Relaxed structures from a DFT study of Ca on Zr's site in HfZrO4 (Cmmm)

They can include metastable forms and reference structures, such as a clean host or a free molecule. Learned potentials proposed many of the starting structures, and made any amorphous part.

A periodic cell (CaHf12O48Zr11, charge +2), relaxed in HSE06 with forces of up to 0.11 eV/Å left:
72
Lattice="6.855 -6.8707 0 -6.855 -6.8707 0 0 0 -9.7154" pbc="T T T"
O 1.287 -10.265 -9.706
Hf 6.633 -6.872 -9.689
O 1.287 -3.477 -9.706
O -0.071 -12.419 -8.102
Zr -0.07 -10.287 -8.119
O -3.491 -8.961 -8.14
O 3.42 -8.967 -8.126
O -0.143 -8.152 -8.124
Ca -2.42 -6.869 -8.137
Zr 3.346 -6.871 -8.115
O -0.143 -5.591 -8.124
O -3.49 -4.779 -8.14
O 3.42 -4.774 -8.125
Zr -0.071 -3.457 -8.119
O -0.075 -1.325 -8.102
O -4.586 -6.881 -7.915
O -4.862 -6.876 -6.699
O -1.381 -10.287 -6.48
O 1.286 -10.282 -6.53
Hf 3.375 -10.309 -6.511
O 2.135 -6.871 -6.491
O 4.678 -6.871 -6.499
Hf 6.611 -6.872 -6.457
O -1.381 -3.456 -6.48
O 1.286 -3.46 -6.531
Hf 3.374 -3.434 -6.509
Hf 0.115 -6.871 -6.434
O -1.881 -6.871 -6.1
O 0.026 -12.431 -4.894
Zr -0.019 -10.296 -4.876
O 3.406 -8.982 -4.87
O -3.533 -8.948 -4.92
Zr -3.36 -6.871 -4.864
O -3.533 -4.794 -4.92
O 3.406 -4.76 -4.87
Zr -0.02 -3.447 -4.876
O 0.025 -1.312 -4.894
O 0.146 -8.217 -4.846
Zr 3.431 -6.872 -4.837
O 0.147 -5.526 -4.846
O 1.304 -10.364 -3.262
O -1.366 -10.267 -3.257
Hf 3.383 -10.313 -3.268
O -4.735 -6.871 -3.282
O -2.044 -6.871 -3.304
Hf 0.09 -6.871 -3.268
O 2.143 -6.871 -3.254
O 4.807 -6.871 -3.257
O -1.366 -3.476 -3.257
O 1.304 -3.378 -3.262
Hf 3.383 -3.429 -3.268
Hf -6.777 -6.871 -3.225
Zr -3.278 -6.871 -1.783
O 3.412 -8.983 -1.666
O 0.133 -8.217 -1.685
Zr 3.447 -6.872 -1.687
O 0.133 -5.526 -1.685
O 3.412 -4.759 -1.666
O 0.082 -12.438 -1.565
Zr -0.01 -10.3 -1.64
O -3.543 -8.932 -1.615
O -3.543 -4.81 -1.615
Zr -0.01 -3.443 -1.64
O 0.082 -1.305 -1.566
O -1.889 -6.871 -0.438
Hf 0.118 -6.872 -0.103
O -1.378 -10.298 -0.047
Hf 3.377 -10.316 -0.025
O 2.144 -6.871 -0.041
O 4.722 -6.87 -0.02
O -1.377 -3.445 -0.048
Hf 3.377 -3.428 -0.027

A periodic cell (CaHf12O48Zr11, charge +2), relaxed in HSE06 with forces of up to 0.28 eV/Å left:
72
Lattice="6.855 -6.8707 0 -6.855 -6.8707 0 0 0 -9.7154" pbc="T T T"
O 1.293 -10.257 -9.706
Hf 3.386 -10.281 -9.714
O 1.321 -3.421 -9.659
Hf 6.678 -6.891 -9.648
O -4.815 -7.055 -8.428
O -0.109 -12.402 -8.09
Zr -0.049 -10.298 -8.104
O -3.256 -8.973 -8.113
O 3.42 -8.908 -8.113
O -0.074 -8.174 -8.11
Zr 3.362 -6.866 -8.108
Ca -2.605 -6.622 -8.105
O -0.198 -5.593 -8.112
O 3.418 -4.764 -8.118
O -3.447 -4.617 -8.114
Zr -0.101 -3.455 -8.1
O -0.222 -1.357 -8.067
O -4.893 -6.943 -7.131
O 1.317 -3.431 -6.553
O -1.388 -10.286 -6.472
O 1.289 -10.26 -6.51
Hf 3.381 -10.275 -6.512
Hf 6.641 -6.869 -6.453
O 2.128 -6.843 -6.479
O 4.691 -6.827 -6.465
Hf 0.089 -6.898 -6.444
Hf 3.387 -3.556 -6.428
O -1.368 -3.445 -6.434
O -1.909 -6.918 -6.119
O 0.071 -12.428 -4.888
Zr -0.001 -10.293 -4.863
O -3.545 -8.972 -4.92
Zr -3.394 -6.884 -4.891
O 0.134 -5.52 -4.856
O -3.541 -4.804 -4.931
Zr 0 -3.438 -4.865
O 0.069 -1.303 -4.886
O 3.41 -8.979 -4.824
O 0.144 -8.212 -4.826
Zr 3.425 -6.914 -4.825
O 3.412 -4.775 -4.822
Hf -3.459 -10.26 -3.25
O -1.356 -10.272 -3.251
O -4.724 -6.884 -3.264
O -2.063 -6.873 -3.338
O 4.815 -6.874 -3.251
Hf 0.096 -6.847 -3.263
Hf -3.456 -3.485 -3.255
O 1.315 -10.369 -3.243
Hf -6.774 -6.862 -3.204
O 2.14 -6.852 -3.232
O -1.345 -3.473 -3.249
O 1.321 -3.393 -3.241
Zr -3.257 -6.876 -1.778
O 3.421 -8.981 -1.683
O 0.11 -8.215 -1.687
Zr 3.461 -6.913 -1.667
O 0.102 -5.523 -1.653
O 3.429 -4.77 -1.674
Zr -0.003 -10.303 -1.627
O -3.527 -8.95 -1.596
O -3.517 -4.815 -1.588
Zr -0.001 -3.439 -1.623
O 0.092 -1.302 -1.556
O 0.089 -12.44 -1.543
O -1.922 -6.92 -0.371
Hf 0.085 -6.905 -0.072
Hf 3.393 -3.536 -0.08
O -1.365 -3.434 -0.054
O -1.383 -10.284 -0.022
O 2.136 -6.842 -0.033
O 4.74 -6.847 -0.016

A periodic cell (CaHf12O48Zr11, charge +1, net moment 1 μB), relaxed in HSE06 with forces of up to 0.15 eV/Å left:
72
Lattice="6.855 -6.8707 0 -6.855 -6.8707 0 0 0 -9.7154" pbc="T T T"
O -1.371 -10.259 -9.688
O 1.321 -10.247 -9.707
Hf 3.417 -10.241 -9.689
O -4.733 -7.451 -9.678
Hf 6.677 -6.882 -9.682
O 2.118 -6.815 -9.706
O 4.719 -6.8 -9.71
O -4.369 -8.491 -8.957
O 0.071 -12.414 -8.119
Zr 0.014 -10.293 -8.085
O 3.429 -8.873 -8.074
O 0.022 -8.189 -8.08
Zr 3.385 -6.835 -8.054
O -0.055 -5.545 -8.077
O -3.463 -4.578 -8.099
O 3.424 -4.615 -8.108
Zr -0.028 -3.439 -8.087
O -0.088 -1.328 -8.081
Ca -3.151 -6.671 -8.01
O -1.384 -10.267 -6.494
O 1.316 -10.28 -6.462
Hf 3.413 -10.279 -6.471
Hf -6.784 -6.869 -6.457
O 4.778 -6.779 -6.486
O -1.332 -3.429 -6.463
O 1.364 -3.399 -6.498
O -4.777 -6.917 -6.4
Hf 0.032 -6.874 -6.434
O 2.151 -6.801 -6.432
Hf 3.416 -3.653 -6.302
O -1.963 -6.934 -6.234
O -3.436 -9.037 -4.891
Zr -3.463 -6.885 -4.907
O -3.446 -4.765 -4.871
O 0 -12.401 -4.833
Zr -0.006 -10.295 -4.841
O 3.448 -8.99 -4.806
O 0.104 -8.213 -4.824
Zr 3.549 -6.961 -4.835
O 0.086 -5.512 -4.838
O 3.445 -4.819 -4.777
Zr -0.007 -3.423 -4.849
O -0.032 -1.319 -4.826
O -2.027 -6.888 -3.263
O 2.146 -6.871 -3.259
O -1.335 -10.303 -3.223
O 1.329 -10.343 -3.226
Hf -3.436 -10.244 -3.232
Hf -6.796 -6.855 -3.206
O -4.726 -6.902 -3.201
Hf 0.078 -6.854 -3.247
O 4.802 -6.863 -3.185
Hf -3.442 -3.511 -3.23
O -1.346 -3.479 -3.236
O 1.332 -3.391 -3.229
O -3.378 -8.994 -1.653
O 3.43 -8.979 -1.653
Zr -3.23 -6.874 -1.711
O 3.42 -4.783 -1.669
Zr 0.013 -10.282 -1.613
O 0.09 -8.203 -1.633
Zr 3.387 -6.933 -1.645
O 0.048 -5.532 -1.629
O -3.471 -4.792 -1.553
Zr -0.029 -3.441 -1.626
O -0.009 -1.329 -1.58
O 0.086 -12.42 -1.54
O -1.994 -6.917 -0.155
Hf 3.427 -3.56 -0.152
Hf 0.021 -6.87 -0.002
O 1.329 -3.526 -0.012
O -1.341 -3.41 -0.002

A periodic cell (CaHf12O48Zr11), relaxed in DD-RSH-CAM with forces of up to 0.20 eV/Å left:
72
Lattice="6.855 -6.8707 0 -6.855 -6.8707 0 0 0 -9.7154" pbc="T T T"
O -1.381 -10.263 -9.695
O 1.301 -10.256 -9.705
Hf 3.407 -10.224 -9.693
O -4.68 -7.404 -9.666
O 4.774 -6.851 -9.707
O 2.149 -6.817 -9.703
O -1.352 -3.405 -9.714
Hf -0.073 -0.081 -9.687
O -4.091 -8.493 -8.925
O 0.061 -12.435 -8.122
Zr -0.013 -10.316 -8.096
O 3.425 -8.862 -8.073
O 0.004 -8.201 -8.088
Zr 3.435 -6.822 -8.066
O -0.039 -5.562 -8.071
O -3.469 -4.554 -8.104
O 3.425 -4.592 -8.104
Zr -0.015 -3.463 -8.104
O -0.045 -1.356 -8.065
Ca -3.197 -6.682 -8.037
O -1.383 -10.273 -6.49
O 1.3 -10.289 -6.47
Hf 3.408 -10.277 -6.479
Hf -6.779 -6.875 -6.455
O 2.155 -6.813 -6.456
O 4.773 -6.8 -6.472
O -1.338 -3.442 -6.471
O 1.345 -3.419 -6.487
Hf 0.025 -6.889 -6.443
O -4.786 -6.885 -6.341
Hf 3.402 -3.605 -6.309
O -1.967 -6.918 -6.235
O -3.439 -9.027 -4.872
Zr -3.442 -6.872 -4.882
O -3.448 -4.745 -4.868
Zr -0.026 -3.438 -4.854
O -0.012 -12.407 -4.839
Zr -0.006 -10.31 -4.843
O 3.432 -8.98 -4.813
O 0.099 -8.224 -4.827
Zr 3.506 -6.953 -4.837
O 0.081 -5.532 -4.838
O 3.43 -4.808 -4.812
O -0.034 -1.329 -4.827
Hf -3.446 -10.272 -3.221
O -1.337 -10.325 -3.228
O 1.311 -10.344 -3.225
Hf -6.797 -6.866 -3.212
O -4.735 -6.871 -3.204
O -2.045 -6.877 -3.225
Hf 0.056 -6.874 -3.241
O 2.146 -6.864 -3.241
O 4.79 -6.835 -3.207
Hf -3.455 -3.493 -3.222
O -1.359 -3.491 -3.25
O 1.316 -3.412 -3.24
O -3.384 -8.979 -1.703
O 3.423 -8.955 -1.656
Zr -3.282 -6.869 -1.65
Zr -0.016 -10.303 -1.604
O 0.087 -8.219 -1.63
Zr 3.425 -6.887 -1.635
O 0.061 -5.552 -1.648
O -3.482 -4.76 -1.559
O 3.401 -4.748 -1.636
Zr -0.036 -3.471 -1.631
O -0.037 -1.349 -1.621
O 0.089 -12.442 -1.535
O -1.954 -6.831 -0.19
Hf 3.36 -3.446 -0.101
Hf 0.038 -6.879 -0.005
O 1.266 -3.579 -0.038

A periodic cell (CaHf12O48Zr11, charge -2), relaxed in DD-RSH-CAM with forces of up to 0.14 eV/Å left:
72
Lattice="6.855 -6.8707 0 -6.855 -6.8707 0 0 0 -9.7154" pbc="T T T"
Hf -3.424 -10.304 -9.702
Hf 3.43 -10.297 -9.702
O 0.016 -12.408 -8.097
Zr 0.003 -10.302 -8.097
O -3.42 -9.116 -8.096
O 3.432 -8.936 -8.096
O -0.01 -8.197 -8.096
Ca -3.427 -6.866 -8.097
Zr 3.428 -6.866 -8.097
O -0.007 -5.537 -8.096
O 3.427 -4.797 -8.097
O -3.426 -4.618 -8.097
Zr 0.003 -3.432 -8.097
O 0.011 -1.326 -8.096
Hf -3.424 -10.307 -6.491
O -1.318 -10.314 -6.475
O 1.324 -10.293 -6.474
Hf 3.43 -10.299 -6.492
Hf -6.832 -6.867 -6.466
Hf -0.019 -6.867 -6.465
O 2.107 -6.868 -6.472
O 4.753 -6.865 -6.473
O -1.318 -3.425 -6.474
O 1.324 -3.438 -6.475
O -4.843 -6.869 -6.296
O -2.009 -6.864 -6.296
Zr 0.003 -10.303 -4.855
O -3.423 -9.002 -4.857
Zr -3.425 -6.868 -4.872
Zr 3.43 -6.867 -4.859
O -3.426 -4.732 -4.857
Zr 0.003 -3.431 -4.855
O -0.047 -12.397 -4.843
O 3.432 -8.962 -4.841
O 0.051 -8.207 -4.843
O 0.054 -5.526 -4.843
O 3.429 -4.773 -4.841
O -0.05 -1.337 -4.843
Hf -3.424 -10.307 -3.239
O -1.325 -10.281 -3.238
O 1.331 -10.324 -3.239
Hf 3.431 -10.298 -3.238
Hf -6.845 -6.867 -3.238
O -4.782 -6.868 -3.239
O -2.068 -6.866 -3.239
Hf -0.004 -6.867 -3.238
O 2.103 -6.868 -3.239
O 4.756 -6.865 -3.239
O -1.326 -3.456 -3.238
O 1.331 -3.408 -3.238
O -0.046 -12.397 -1.634
Zr 0.004 -10.302 -1.622
O -3.422 -9.002 -1.622
O 3.432 -8.961 -1.637
O 0.052 -8.207 -1.634
Zr -3.425 -6.866 -1.605
Zr 3.43 -6.866 -1.619
O 0.054 -5.526 -1.634
O 3.429 -4.773 -1.636
O -3.427 -4.732 -1.62
Zr 0.003 -3.431 -1.622
O -0.051 -1.337 -1.635
O -4.843 -6.872 -0.182
O -2.008 -6.865 -0.181
O -1.319 -10.313 -0.003
O 1.324 -10.291 -0.002
Hf -6.832 -6.867 -0.013
Hf -0.019 -6.867 -0.012
O 2.107 -6.868 -0.005
O 4.753 -6.866 -0.005
O -1.319 -3.423 -0.003
O 1.325 -3.437 -0.003

A periodic cell (CaHf12O48Zr11, charge -1, net moment 1 μB), relaxed in DD-RSH-CAM with forces of up to 0.12 eV/Å left:
72
Lattice="6.855 -6.8707 0 -6.855 -6.8707 0 0 0 -9.7154" pbc="T T T"
O 1.325 -10.281 -9.714
Hf 3.429 -10.289 -9.695
O 4.695 -6.866 -9.714
Hf 6.677 -6.867 -9.713
O 1.324 -3.452 -9.714
Hf 3.429 -3.445 -9.696
O 0.008 -12.414 -8.118
Zr 0.005 -10.295 -8.095
O -3.443 -9.106 -8.104
O 3.423 -8.934 -8.093
O -0.003 -8.193 -8.093
Ca -3.329 -6.867 -8.077
Zr 3.358 -6.867 -8.065
O -0.002 -5.541 -8.093
O 3.421 -4.8 -8.093
O -3.445 -4.628 -8.104
Zr 0.005 -3.438 -8.095
O 0.006 -1.32 -8.117
Hf -3.433 -10.299 -6.492
O -1.324 -10.312 -6.477
O 1.318 -10.298 -6.469
Hf 3.422 -10.306 -6.492
Hf -6.82 -6.867 -6.469
Hf -0.01 -6.867 -6.456
O 4.759 -6.866 -6.492
O -1.324 -3.423 -6.477
O 1.318 -3.435 -6.469
O 2.112 -6.867 -6.441
O -4.83 -6.867 -6.336
O -1.995 -6.866 -6.285
Zr -0.009 -10.305 -4.853
O -3.425 -8.997 -4.855
Zr -3.45 -6.867 -4.912
Zr 3.495 -6.867 -4.858
O -3.426 -4.737 -4.855
Zr -0.01 -3.429 -4.853
O -0.039 -12.408 -4.837
O 3.441 -8.966 -4.833
O 0.061 -8.21 -4.842
O 0.062 -5.524 -4.842
O 3.44 -4.768 -4.833
O -0.04 -1.325 -4.837
O -2.035 -6.867 -3.276
Hf 0.054 -6.867 -3.253
O 2.122 -6.867 -3.26
O -1.332 -10.277 -3.224
O 1.326 -10.331 -3.238
Hf 3.422 -10.298 -3.241
Hf -6.81 -6.867 -3.221
O -4.744 -6.867 -3.233
O 4.776 -6.867 -3.212
O -1.332 -3.458 -3.224
O 1.326 -3.402 -3.238
Hf 3.422 -3.435 -3.241
Zr -3.269 -6.867 -1.712
O -0.021 -12.409 -1.595
Zr 0.01 -10.295 -1.616
O -3.452 -8.966 -1.599
O 3.423 -8.963 -1.638
O 0.059 -8.203 -1.64
Zr 3.388 -6.867 -1.64
O 0.06 -5.531 -1.64
O -3.453 -4.768 -1.599
O 3.422 -4.771 -1.638
Zr 0.01 -3.439 -1.616
O -0.022 -1.325 -1.595
O -4.85 -6.868 -0.164
O -1.996 -6.866 -0.188
O -1.323 -10.316 -0.004
Hf -0.005 -6.867 -0.009
O 2.094 -6.867 -0.007
O -1.323 -3.419 -0.004

A periodic cell (CaHf12O48Zr11, charge +2), relaxed in DD-RSH-CAM with forces of up to 0.50 eV/Å left:
72
Lattice="6.855 -6.8707 0 -6.855 -6.8707 0 0 0 -9.7154" pbc="T T T"
O 1.289 -10.276 -9.708
Hf 6.593 -6.87 -9.703
O 1.289 -3.467 -9.709
O -0.068 -12.428 -8.107
Zr -0.06 -10.285 -8.121
O -3.468 -8.985 -8.132
O 3.408 -8.963 -8.126
O -0.144 -8.151 -8.127
Ca -2.424 -6.875 -8.144
Zr 3.314 -6.872 -8.118
O -0.143 -5.591 -8.127
O -3.47 -4.762 -8.132
O 3.408 -4.782 -8.126
Zr -0.059 -3.456 -8.121
O -0.064 -1.313 -8.107
O -4.601 -6.864 -7.846
O -4.86 -6.868 -6.677
O -1.367 -10.306 -6.482
O 1.289 -10.286 -6.531
Hf 3.387 -10.311 -6.517
O 2.125 -6.872 -6.486
O 4.653 -6.873 -6.506
Hf 6.57 -6.87 -6.469
O 1.288 -3.456 -6.531
O -1.367 -3.437 -6.483
Hf 3.387 -3.432 -6.519
Hf 0.106 -6.87 -6.434
O -1.888 -6.871 -6.115
O 0.015 -12.438 -4.904
Zr -0.009 -10.299 -4.881
O 3.406 -8.983 -4.864
O -3.521 -8.945 -4.925
O -3.521 -4.798 -4.925
O 3.406 -4.761 -4.864
Zr -0.009 -3.443 -4.88
O 0.015 -1.304 -4.905
O 0.135 -8.214 -4.847
Zr -3.325 -6.872 -4.84
Zr 3.422 -6.872 -4.839
O 0.136 -5.528 -4.846
O 1.305 -10.369 -3.264
O -1.354 -10.27 -3.26
Hf 3.392 -10.307 -3.267
O -4.728 -6.872 -3.281
O -2.041 -6.872 -3.291
Hf 0.099 -6.871 -3.268
O 2.144 -6.872 -3.256
O 4.794 -6.872 -3.259
O -1.354 -3.472 -3.26
O 1.305 -3.373 -3.264
Hf 3.392 -3.437 -3.267
Hf -6.778 -6.872 -3.237
Zr -3.277 -6.872 -1.777
O 3.413 -8.985 -1.668
O 0.13 -8.216 -1.686
Zr 3.441 -6.872 -1.687
O 0.13 -5.527 -1.687
O 3.413 -4.759 -1.668
O 0.065 -12.445 -1.571
Zr -0.004 -10.302 -1.64
O -3.53 -8.933 -1.611
O -3.531 -4.811 -1.611
Zr -0.005 -3.44 -1.64
O 0.064 -1.297 -1.571
O -1.892 -6.871 -0.44
Hf 0.113 -6.87 -0.107
O -1.365 -10.309 -0.046
Hf 3.387 -10.319 -0.018
O 2.135 -6.872 -0.049
O 4.694 -6.872 -0.016
O -1.365 -3.434 -0.046
Hf 3.387 -3.425 -0.017

A periodic cell (CaHf12O48Zr11, charge +2), relaxed in DD-RSH-CAM with forces of up to 0.63 eV/Å left:
72
Lattice="6.855 -6.8707 0 -6.855 -6.8707 0 0 0 -9.7154" pbc="T T T"
O 1.303 -10.282 -9.707
O 1.303 -3.464 -9.708
Ca -2.464 -6.885 -8.152
O -0.054 -12.435 -8.116
Zr -0.05 -10.284 -8.122
O -3.406 -9.024 -8.13
O 3.402 -8.952 -8.123
O -0.149 -8.153 -8.13
Zr 3.276 -6.873 -8.121
O -0.145 -5.59 -8.13
O 3.401 -4.796 -8.123
O -3.403 -4.727 -8.13
Zr -0.048 -3.459 -8.122
O -0.042 -1.305 -8.116
O -4.702 -6.838 -7.824
O -4.894 -6.848 -6.647
O -1.348 -10.324 -6.481
O 1.301 -10.296 -6.531
Hf 3.404 -10.312 -6.521
O 2.103 -6.873 -6.478
O 4.627 -6.875 -6.512
Hf 6.53 -6.872 -6.475
O -1.348 -3.417 -6.482
O 1.301 -3.45 -6.53
Hf 3.403 -3.431 -6.524
Hf 0.087 -6.87 -6.436
O -1.912 -6.871 -6.139
O 0.001 -12.443 -4.917
Zr 0 -10.304 -4.88
O 3.413 -8.978 -4.861
O -3.499 -8.945 -4.916
O -3.497 -4.798 -4.914
O 3.413 -4.767 -4.86
Zr 0 -3.439 -4.88
O 0.004 -1.3 -4.917
O 0.115 -8.214 -4.849
Zr -3.299 -6.872 -4.808
Zr 3.41 -6.871 -4.832
O 0.116 -5.53 -4.848
O 1.319 -10.372 -3.268
O -1.342 -10.276 -3.257
Hf 3.405 -10.305 -3.265
O -4.735 -6.871 -3.287
O -2.04 -6.872 -3.273
Hf 0.098 -6.873 -3.267
O 2.132 -6.873 -3.256
O 4.789 -6.873 -3.26
O -1.342 -3.467 -3.257
O 1.318 -3.372 -3.268
Hf 3.406 -3.439 -3.265
Hf -6.785 -6.872 -3.25
Zr -3.299 -6.872 -1.772
O 3.418 -8.979 -1.668
O 0.124 -8.216 -1.686
Zr 3.435 -6.872 -1.691
O 0.124 -5.527 -1.687
O 3.419 -4.767 -1.67
O 0.062 -12.45 -1.577
Zr 0.011 -10.305 -1.643
O -3.527 -8.934 -1.607
O -3.527 -4.811 -1.608
Zr 0.011 -3.437 -1.644
O 0.063 -1.293 -1.577
O -1.91 -6.871 -0.438
O -1.346 -10.324 -0.052
Hf 0.096 -6.87 -0.108
O 2.116 -6.873 -0.057
O -1.346 -3.419 -0.051
Hf 3.404 -10.313 -0.009
O 4.672 -6.874 -0.009
Hf 6.571 -6.871 -0.001
Hf 3.404 -3.432 -0.006

A periodic cell (CaHf12O48Zr11, charge +1, net moment 1 μB), relaxed in DD-RSH-CAM with forces of up to 0.18 eV/Å left:
72
Lattice="6.855 -6.8707 0 -6.855 -6.8707 0 0 0 -9.7154" pbc="T T T"
O -1.374 -10.266 -9.692
O 1.314 -10.253 -9.706
Hf 3.415 -10.24 -9.694
O -4.723 -7.431 -9.686
Hf 6.664 -6.887 -9.681
O 2.122 -6.818 -9.706
O 4.71 -6.808 -9.709
O -4.356 -8.446 -8.974
O 0.058 -12.42 -8.12
Zr 0.007 -10.298 -8.087
O 3.423 -8.874 -8.077
O 0.013 -8.191 -8.082
Zr 3.385 -6.843 -8.053
O -0.057 -5.551 -8.075
O -3.457 -4.56 -8.099
O 3.424 -4.611 -8.104
Zr -0.025 -3.449 -8.086
O -0.073 -1.33 -8.084
Ca -3.14 -6.642 -8.006
O -1.38 -10.277 -6.491
O 1.308 -10.283 -6.463
Hf 3.412 -10.274 -6.471
Hf -6.781 -6.871 -6.458
O 4.773 -6.79 -6.482
O -1.327 -3.428 -6.459
O 1.362 -3.41 -6.495
O -4.771 -6.906 -6.393
Hf 0.03 -6.88 -6.435
O 2.152 -6.803 -6.437
Hf 3.418 -3.657 -6.299
O -1.965 -6.927 -6.228
O -3.439 -9.041 -4.893
Zr -3.462 -6.884 -4.905
O -3.447 -4.757 -4.868
O 0.001 -12.407 -4.832
Zr -0.004 -10.301 -4.84
O 3.444 -8.99 -4.808
O 0.106 -8.213 -4.826
Zr 3.541 -6.96 -4.835
O 0.088 -5.519 -4.837
O 3.443 -4.821 -4.778
Zr -0.004 -3.424 -4.847
O -0.026 -1.319 -4.827
O -2.028 -6.889 -3.263
O 2.149 -6.873 -3.254
O -1.331 -10.302 -3.222
O 1.323 -10.344 -3.225
Hf -3.434 -10.244 -3.238
Hf -6.793 -6.862 -3.205
O -4.719 -6.897 -3.202
Hf 0.079 -6.859 -3.247
O 4.796 -6.865 -3.191
Hf -3.44 -3.504 -3.227
O -1.34 -3.478 -3.236
O 1.33 -3.394 -3.228
O -3.38 -9.001 -1.653
Zr -3.222 -6.873 -1.719
O 3.424 -4.777 -1.667
Zr 0.012 -10.286 -1.61
O 3.429 -8.974 -1.65
O 0.088 -8.203 -1.629
Zr 3.389 -6.929 -1.647
O 0.046 -5.538 -1.631
O -3.461 -4.788 -1.559
Zr -0.02 -3.446 -1.621
O -0.012 -1.326 -1.578
O 0.076 -12.426 -1.54
O -1.999 -6.91 -0.162
Hf 3.416 -3.562 -0.147
Hf 0.018 -6.871 0
O 1.322 -3.528 -0.009
O -1.337 -3.406 0.001

A periodic cell (CaHf12O48Zr11, charge +2), relaxed in HSE06 with forces of up to 0.22 eV/Å left:
72
Lattice="6.855 -6.8707 0 -6.855 -6.8707 0 0 0 -9.7154" pbc="T T T"
O 1.32 -10.332 -9.667
Hf 6.634 -6.854 -9.675
O 1.296 -3.492 -9.713
O -0.234 -12.394 -8.087
Zr -0.094 -10.291 -8.109
O -3.46 -9.115 -8.124
O 3.41 -8.981 -8.121
O -0.184 -8.154 -8.12
Ca -2.558 -7.121 -8.115
Zr 3.347 -6.875 -8.107
O -4.738 -6.59 -8.141
O -0.089 -5.57 -8.117
O -3.236 -4.782 -8.13
O 3.424 -4.831 -8.121
Zr -0.042 -3.446 -8.113
O -0.044 -1.324 -8.106
O -4.855 -6.731 -6.851
O 1.315 -10.334 -6.552
O -1.369 -10.291 -6.451
O 2.13 -6.896 -6.478
O 4.689 -6.93 -6.482
Hf 6.64 -6.871 -6.464
O 1.291 -3.485 -6.513
Hf 3.381 -3.461 -6.515
O -1.381 -3.44 -6.487
Hf 3.388 -10.206 -6.44
Hf 0.094 -6.846 -6.445
O -1.899 -6.854 -6.121
O 0.015 -12.438 -4.883
Zr -0.01 -10.306 -4.872
O -3.533 -8.947 -4.927
O 0.136 -8.225 -4.861
Zr -3.398 -6.862 -4.909
O -3.514 -4.772 -4.917
Zr -0.006 -3.446 -4.869
O 0.045 -1.315 -4.893
O 3.411 -8.974 -4.836
Zr 3.446 -6.834 -4.828
O 0.129 -5.528 -4.835
O 3.42 -4.769 -4.835
O 1.318 -10.365 -3.255
Hf -3.456 -10.266 -3.263
O -4.734 -6.856 -3.284
O -2.062 -6.875 -3.335
Hf 0.083 -6.896 -3.272
O 2.132 -6.888 -3.257
Hf -3.46 -3.482 -3.257
O 1.314 -3.376 -3.255
O -1.347 -10.263 -3.248
Hf -6.784 -6.88 -3.22
O 4.802 -6.88 -3.24
O -1.356 -3.467 -3.25
Zr -3.268 -6.87 -1.792
O 3.408 -8.977 -1.676
O 0.121 -8.22 -1.663
Zr 3.424 -6.836 -1.679
O 0.113 -5.529 -1.693
O 3.415 -4.769 -1.684
O 0.08 -12.441 -1.562
Zr 0.003 -10.303 -1.631
O -3.527 -8.93 -1.6
O -3.522 -4.798 -1.603
Zr 0.004 -3.437 -1.636
O 0.083 -1.304 -1.553
O -1.924 -6.846 -0.392
O -1.364 -10.301 -0.061
Hf 3.394 -10.22 -0.076
Hf 0.081 -6.839 -0.082
O 2.124 -6.897 -0.03
O 4.715 -6.921 -0.029
Hf 3.388 -3.458 -0.012
O -1.376 -3.44 -0.029

A periodic cell (CaHf12O48Zr11, charge +2), relaxed in DD-RSH-CAM with forces of up to 0.30 eV/Å left:
72
Lattice="6.855 -6.8707 0 -6.855 -6.8707 0 0 0 -9.7154" pbc="T T T"
O 1.295 -10.277 -9.706
Hf 6.642 -6.883 -9.665
O 1.325 -3.417 -9.663
O -4.855 -6.986 -8.431
O -0.148 -12.401 -8.099
Zr -0.045 -10.3 -8.105
O -3.276 -8.983 -8.11
O 3.411 -8.909 -8.112
O -0.068 -8.175 -8.109
Zr 3.347 -6.869 -8.104
Ca -2.644 -6.633 -8.098
O -0.181 -5.591 -8.11
O 3.414 -4.767 -8.114
O -3.414 -4.603 -8.115
Zr -0.092 -3.453 -8.102
O -0.224 -1.352 -8.084
O -4.895 -6.908 -7.144
O -1.377 -10.29 -6.474
O 1.292 -10.281 -6.508
Hf 3.391 -10.276 -6.508
Hf 6.645 -6.872 -6.469
O 2.134 -6.848 -6.469
O 4.689 -6.838 -6.471
O 1.321 -3.424 -6.547
Hf 0.087 -6.894 -6.442
Hf 3.396 -3.559 -6.424
O -1.353 -3.437 -6.439
O -1.911 -6.911 -6.131
O 0.05 -12.433 -4.891
Zr 0.001 -10.298 -4.861
O -3.52 -8.973 -4.915
Zr -3.355 -6.885 -4.858
O 0.124 -5.523 -4.851
O -3.516 -4.805 -4.924
Zr 0.003 -3.437 -4.865
O 0.051 -1.301 -4.889
O 3.414 -8.984 -4.824
O 0.132 -8.213 -4.829
Zr 3.446 -6.918 -4.825
O 3.417 -4.776 -4.823
Hf -3.451 -10.263 -3.252
O -4.718 -6.884 -3.26
O -2.058 -6.877 -3.313
Hf 0.108 -6.852 -3.26
Hf -3.448 -3.485 -3.254
O 1.317 -10.37 -3.246
O -1.347 -10.277 -3.247
Hf -6.776 -6.865 -3.216
O 2.143 -6.86 -3.247
O 4.803 -6.88 -3.24
O -1.336 -3.468 -3.247
O 1.324 -3.388 -3.245
Zr -3.259 -6.879 -1.764
O 3.413 -8.984 -1.68
O 0.111 -8.212 -1.68
Zr 3.441 -6.916 -1.671
O 0.104 -5.526 -1.656
O 3.418 -4.772 -1.674
O 0.067 -12.441 -1.554
Zr 0.003 -10.304 -1.63
O -3.509 -8.958 -1.597
O -3.502 -4.815 -1.589
Zr 0.005 -3.437 -1.626
O 0.077 -1.298 -1.56
O -1.932 -6.913 -0.356
Hf 0.076 -6.899 -0.066
Hf 3.401 -3.547 -0.081
O -1.35 -3.428 -0.056
O -1.375 -10.286 -0.023
Hf 3.395 -10.276 -0.001
O 2.129 -6.848 -0.029
O 4.709 -6.849 -0.023
